When La2Rh4NiPtB2 [I4/mmm] is calculated with optB88-vdW, the volume is 15.6 Å³/atom.
We ran HSE06 on HfTaV2C4 [Cmmm] and found that its volume is 10.3 Å³/atom.
When YTi2N3 [I4/mmm] (at 6 GPa) is calculated with PBEsol, the volume is 10.7 Å³/atom.
We ran PET-MAD-S 1.6 (machine-learned potential) on ScAlF6 [Fm-3m] and found that its volume is 13.9 Å³/atom.
We ran PBEsol on Ta3GeAs5 [C2] and found that its volume is 16.3 Å³/atom.
When MnFe2Ga [Fm-3m] is calculated with r²SCAN (remark: not the ground state; doubtful), the volume is 12.4 Å³/atom.
When LuNi [Pm-3m] is calculated with PBEsol, the volume is 17.1 Å³/atom.
When Fe6BGe2 [P-62m] is calculated with PBEsol, the volume is 11.0 Å³/atom.
We ran PBEsol on Ag4SiGeSe6 [Cm] and found that its volume is 24.5 Å³/atom.
When MoNi3 [Pm-3n] is calculated with r²SCAN, the volume is 11.8 Å³/atom. Experiment gives MoNi3 (Pmmn) a volume of 11.90 Å³/atom (diffraction).
When FeRuGa6 [Pmn21] is calculated with PET-OMat-S+D3(BJ) (machine-learned potential), the volume is 16.6 Å³/atom.
When Y2SnAlC [P4/mmm] is calculated with HSE06, the volume is 20.2 Å³/atom.
When TaNbCo6 [Fm-3m] is calculated with vdW-DF-cx, the volume is 11.6 Å³/atom.
We ran HSE06 on MgZnSiO4 [Cmc21] and found that its volume is 8.8 Å³/atom.
When CrNiP [P-62m] is calculated with SevenNet-0 (machine-learned potential), the volume is 11.5 Å³/atom.
When Sr2PtZn [Amm2] is calculated with r²SCAN, the volume is 28.6 Å³/atom.
When AgAuIn4 [P4/mmm] is calculated with PET-OMat-S (machine-learned potential), the volume is 25.2 Å³/atom.
When CaPbHf2O6 [Imm2] is calculated with PET-OMAD-S (machine-learned potential), the volume is 13.2 Å³/atom.
We ran r2SCAN+SOC on Y8Si5C [I-4] (+1.2% biaxial strain in the (001) plane) and found that its volume is 23.8 Å³/atom.
When BaInAlGe2 [P3m1] is calculated with r2SCAN-L, the volume is 26.7 Å³/atom.
When ScNaTe2 [P-421m] is calculated with AM05, the volume is 28.3 Å³/atom.
When LuBO3 (lutetium borate) [Pmmn] is calculated with r²SCAN, the volume is 11.7 Å³/atom. When LuBO3 (R-3c) is measured, the volume is 11.31 Å³/atom (diffraction).
When GaBNP [P3m1] (-1.5% biaxial strain in the (10-10) plane) is calculated with vdW-DF-cx, the volume is 11.7 Å³/atom.
When ZrCuSiAs-type LaZnAsO is calculated with optB88-vdW+U, the volume is 19.1 Å³/atom.
We ran r²SCAN on FeCoNiZnN [Pmmm] and found that its volume is 10.6 Å³/atom.
When InGaP2 [R-3m] is calculated with HISS, the volume is 22.7 Å³/atom.
When 2H-YCuO2 is calculated with LDA, the volume is 14.6 Å³/atom.
When Rb2TlSbO4 [Imm2] is calculated with r2SCAN+D3(BJ)-ATM, the volume is 21.8 Å³/atom.
When Zr2VN3 [Amm2] is calculated with SevenNet-0 (machine-learned potential), the volume is 11.4 Å³/atom.
When SnGe5Pb2 [R3m] is calculated with PET-MAD-S 1.6 (machine-learned potential), the volume is 28.8 Å³/atom.
When TaAlCu4 [F-43m] is calculated with r²SCAN, the volume is 13.1 Å³/atom.
When KSnHI2 [P21/m] is calculated with vdW-DF2, the volume is 37.5 Å³/atom.